Calculated properties

r2SCAN run on orthorhombic Ca₅F₂₂Zr₃ in P2₁2₁2, No. 18 finished: V/N = 12 Å3/atom [measured: volume = 12.21 Å³/atom (296 K, diffraction)]
r2SCAN run on CsCl-type MoTa finished: V/N = 17 Å3/atom
r2SCAN run on trigonal C₂Na₃Pd in P-31m, No. 162 finished: V/N = 22 Å3/atom
r2SCAN run on trigonal LiSb₂Te in P-3m1, No. 164 finished: V/N = 27 Å3/atom
HSE06+D3 run on orthorhombic BiMgNa in Pnma, No. 62 finished: V/N = 26 Å3/atom
optB86b-vdW run on trigonal Se₆Ta₂Ti in P-31m, No. 162 finished: V/N = 22 Å3/atom
r²SCAN+rVV10 run on orthorhombic CuLaLuSbTe₂ in Cmcm, No. 63 finished: V/N = 27 Å3/atom
r2SCAN run on orthorhombic AsCNb₃ in Cmcm, No. 63 finished: V/N = 15 Å3/atom
r2SCAN run on Ni2Ir7C in P-3m1 finished: V/N = 13 Å3/atom
r2SCAN run on rhombohedral BrInPbSe in R3m, No. 160 finished: V/N = 33 Å3/atom
r2SCAN run on rhombohedral CdHg₂O₆Te₂ in R3, No. 146 finished: V/N = 20 Å3/atom
PBEsol run on Ti2TcPt in Fm-3m finished: V/N = 15 Å3/atom
r²SCAN+rVV10 run on monoclinic MoO₅Se in P2₁/m, No. 11 finished: V/N = 14 Å3/atom
r2SCAN run on monoclinic potassium yttrium carbonate in C2/c, No. 15 finished: V/N = 13 Å3/atom
r²SCAN+rVV10 run on CsGaS2-mC16 in C2/c finished: V/N = 30 Å3/atom [measured: volume = 30.83 Å³/atom (diffraction)]
r²SCAN+rVV10 run on trigonal I₂Pb₃S₃Sn in P3m1, No. 156 finished: V/N = 30 Å3/atom
r²SCAN+rVV10 run on rhombohedral AuNa₃Po₂ in R-3c, No. 167 finished: V/N = 32 Å3/atom
r2SCAN run on rhombohedral GaLu₃O₆ in R-3, No. 148 finished: V/N = 13 Å3/atom
r2SCAN run on orthorhombic stannous chlorophosphate in Ama2, No. 40 finished: V/N = 18 Å3/atom [measured: volume = 17.37 Å³/atom (diffraction)]
r²SCAN+rVV10 run on cubic BaIrP in P2₁3, No. 198 finished: V/N = 23 Å3/atom
r2SCAN run on tetragonal AgF₆KMg₂ in P4/mmm, No. 123 finished: V/N = 12 Å3/atom
r2SCAN run on orthorhombic CuMg₃O₄ in Cmmm, No. 65 finished: V/N = 9 Å3/atom
r2SCAN run on Sr6N3Br2F in P-3m1 finished: V/N = 23 Å3/atom
r2SCAN run on orthorhombic Al₂Ga₃P₃S₃ in Pmm2, No. 25 finished: V/N = 21 Å3/atom
r2SCAN run on Li2OsPt in P-6m2 finished: V/N = 14 Å3/atom
r²SCAN+rVV10 run on orthorhombic BH₂N in Pmn2₁, No. 31 finished: V/N = 6 Å3/atom [measured: BH2N (P43212): volume = 10.14 Å³/atom (diffraction)]
r2SCAN run on Ba2RhGe in P4/nmm finished: V/N = 38 Å3/atom
PBEsol run on orthorhombic Al₃Li₁₂Sn₂Zn₃ in Imm2, No. 44 finished: V/N = 16 Å3/atom
r2SCAN run on orthorhombic BaHOs₄P₄ in Amm2, No. 38, spin-restricted finished: V/N = 20 Å3/atom
r2SCAN run on PbLaAlS4 in P21 finished: V/N = 25 Å3/atom
r²SCAN+rVV10 run on orthorhombic BaBi in Cmmm, No. 65 finished: V/N = 38 Å3/atom
PBEsol run on cubic AlGePt in F-43m, No. 216 finished: V/N = 17 Å3/atom